When Nb substituting for Ta in Pb1 Ta3 (space group Pm-3n) (1-in-24 replacement) is calculated with GGA-PBEsol (remark: doubtful), the density of electronic states g(E) within roughly 0.4 eV on either side of the Fermi level is 0.884 states/eV per atom. We ran LDA on Ti2CGa MAX phase (space group P63/mmc) and found that its density of electronic states g(E) within roughly 0.4 eV on either side of the Fermi level is 0.396 states/eV per atom. We ran TPSS on Si5C4Sn (space group P1) and found that its density of electronic states g(E) within roughly 0.4 eV on either side of the Fermi level is 0.090 states/eV per atom. We ran revPBE on η-AuSn4 (space group Ccce) and found that its density of electronic states g(E) within roughly 0.4 eV on either side of the Fermi level is 0.403 states/eV per atom. When ordered Ga0.4Al0.6 (space group C2/m) is calculated with r²SCAN (remark: doubtful), the density of electronic states g(E) within roughly 0.4 eV on either side of the Fermi level is 0.345 states/eV per atom. When Ti2SiGe (space group P2/m) (under +1.5% of biaxial strain in the (001) plane (on the ordered crystal's own axes)) is calculated with r²SCAN, the density of electronic states g(E) within roughly 0.4 eV on either side of the Fermi level is 0.556 states/eV per atom. When W substituting for Zr (site 2 of 2) in Hf1 N4 Ti1 Zr2 (space group P2/m) (+1.2% biaxial strain in the (001) plane ({0001} of the parent hexagonal lattice), 25% W doping) is calculated with rSCAN, the density of electronic states g(E) within roughly 0.4 eV on either side of the Fermi level is 0.382 states/eV per atom. We ran PBE+U on a neutral Al vacancy in B2 CoAl (space group Pm-3m) (32-atom cell) and found that its density of electronic states g(E) within roughly 0.4 eV on either side of the Fermi level is 0.262 states/eV per atom. When a sheet of ZrTe2 is calculated with GGA-PBEsol, the density of electronic states g(E) within roughly 0.4 eV on either side of the Fermi level is 0.319 states/eV per atom. We ran GGA-PBE on Mn substituting for Mo (site 2 of 2) in ordered W0.5Mo0.5N (space group P3m1) (1-in-8 replacement) and found that its density of electronic states g(E) within roughly 0.4 eV on either side of the Fermi level is 0.385 states/eV per atom, its spin polarisation near the Fermi level is 3.37 %, its total spin moment per cell is 2.719 Bohr magnetons and its largest single-site spin moment (m_max) is 3.264 Bohr magnetons. When Fe6 Ge1 Si2 Sn3 (space group P-6m2) is calculated with GGA-PBE, the density of electronic states g(E) within roughly 0.4 eV on either side of the Fermi level is 0.869 states/eV per atom, the spin polarisation near the Fermi level is -50.04 % and the largest single-site spin moment (m_max) is 1.401 Bohr magnetons. When a neutral Pt monovacancy (next to 12 Pt) in Os1 Pt4 (space group R-3m) (supercell size: 35 atoms) is calculated with r²SCAN, the density of electronic states g(E) within roughly 0.4 eV on either side of the Fermi level is 1.077 states/eV per atom. When a neutral Ru monovacancy (site 2 of 3) in Pt1 Ru5 (space group P-6m2) (+1.5% biaxial strain in the (0001) plane, 24-atom supercell) is calculated with r²SCAN+SOC, the density of electronic states g(E) within roughly 0.4 eV on either side of the Fermi level is 1.061 states/eV per atom. We ran GGA-PBE on Fe1 Ge1 Sc1 (space group P31m) and found that its density of electronic states g(E) within roughly 0.4 eV on either side of the Fermi level is 0.945 states/eV per atom, its spin polarisation near the Fermi level is -43.92 % and its largest single-site spin moment (m_max) is 1.973 Bohr magnetons. In the lab, Fe1 Ge1 Sc1 (hexagonal Fe2P-type, P-62m) shows an ordered moment of 0.53 μB (single crystal, for Fe, 4 K, single-crystal neutron diffraction). We ran GGA-PBEsol on calcite-type vanadium borate and found that its density of electronic states g(E) within roughly 0.4 eV on either side of the Fermi level is 0.436 states/eV per atom, its spin polarisation near the Fermi level is 100 % and its largest single-site spin moment (m_max) is 1.902 Bohr magnetons. When Hf substituting for Nb in NbSi2 (niobium disilicide) (space group P3112) (1-in-9 replacement) is calculated with r²SCAN, the density of electronic states g(E) within roughly 0.4 eV on either side of the Fermi level is 0.283 states/eV per atom. We ran GGA-PBE on Mg2Mo3O8 (space group P63mc) (remark: doubtful: the cell's symmetry or starting geometry may have kept it from a lower structure) and found that its density of electronic states g(E) within roughly 0.4 eV on either side of the Fermi level is 0.071 states/eV per atom. When Al substituting for Si (site 1 of 3) in ordered Sn0.25Si0.25Ge0.5 (space group Pm) (1-in-6 replacement) is calculated with r²SCAN+rVV10, the density of electronic states g(E) within roughly 0.4 eV on either side of the Fermi level is 0.132 states/eV per atom. We ran GGA-PBE on Hf3TiN4 (space group I4/mmm) and found that its density of electronic states g(E) within roughly 0.4 eV on either side of the Fermi level is 0.376 states/eV per atom. We ran TPSS on a neutral Sc antisite on the Sn site in Li1 Sc1 Sn1 (space group F-43m) (supercell size: 24 atoms) and found that its density of electronic states g(E) within roughly 0.4 eV on either side of the Fermi level is 0.570 states/eV per atom. We ran GGA-PBE on NiCo2S4 (nickel cobalt sulfide) (space group I41/amd) and found that its density of electronic states g(E) within roughly 0.4 eV on either side of the Fermi level is 0.527 states/eV per atom. We ran revTPSS on a neutral Co-on-Si antisite (10-fold site) in CoNiSi4 (space group R-3m) (24-atom cell) and found that its density of electronic states g(E) within roughly 0.4 eV on either side of the Fermi level is 0.341 states/eV per atom, its spin polarisation near the Fermi level is -9.16 %, its total spin moment per cell is 2.115 Bohr magnetons and its largest single-site spin moment (m_max) is 1.459 Bohr magnetons. When a neutral native Sn interstitial in Ag1 Ga1 O6 Sn2 (space group R3) (supercell size: 40 atoms) is calculated with r²SCAN (remark: doubtful: the average over energy may be far from the value at the Fermi level itself, and can even change the other way), the density of electronic states g(E) within roughly 0.4 eV on either side of the Fermi level is 0.015 states/eV per atom. When VO2(B) (space group C2/m) is calculated with GGA-PBEsol, the density of electronic states g(E) within roughly 0.4 eV on either side of the Fermi level is 0.407 states/eV per atom, the spin polarisation near the Fermi level is 91.78 % and the largest single-site spin moment (m_max) is 1.163 Bohr magnetons. We ran GGA-PBE on Al substituting for Si in C1 Ge3 Si4 (space group P-43m) (1-in-16 replacement) (remark: doubtful) and found that its density of electronic states g(E) within roughly 0.4 eV on either side of the Fermi level is 0.165 states/eV per atom. When Ta substituting for Nb in Nb1 Se4 W1 (space group P-6m2) (1-in-4 replacement) is calculated with r²SCAN+rVV10, the density of electronic states g(E) within roughly 0.4 eV on either side of the Fermi level is 0.356 states/eV per atom. We ran GGA-PBE on Ag substituting for Cu in Al2 Cu1 Ni1 (space group P4/mmm) (doped with 25% silver) and found that its density of electronic states g(E) within roughly 0.4 eV on either side of the Fermi level is 0.246 states/eV per atom. We ran revPBE on Ta substituting for Zr in HfZr2Ti2N5 (space group C2/m) (25% Ta) and found that its density of electronic states g(E) within roughly 0.4 eV on either side of the Fermi level is 0.380 states/eV per atom. We ran revPBE on a neutral H interstitial in β-zirconium monosilicide (supercell size: 24 atoms) (remark: doubtful: the average over energy may be far from the value at the Fermi level itself, and can even change the other way) and found that its density of electronic states g(E) within roughly 0.4 eV on either side of the Fermi level is 0.339 states/eV per atom. We ran GGA-PBE on MgIn3 (space group Pm-3m) (remark: doubtful) and found that its density of electronic states g(E) within roughly 0.4 eV on either side of the Fermi level is 0.418 states/eV per atom. When Ag4 Mg3 Sc1 (space group Im-3m) is calculated with GGA-PBEsol (remark: doubtful: the average over energy may be far from the value at the Fermi level itself, and can even change the other way), the density of electronic states g(E) within roughly 0.4 eV on either side of the Fermi level is 0.589 states/eV per atom. We ran GGA-PBE on fluorite-type CoSi2 (space group Fm-3m) and found that its density of electronic states g(E) within roughly 0.4 eV on either side of the Fermi level is 0.352 states/eV per atom.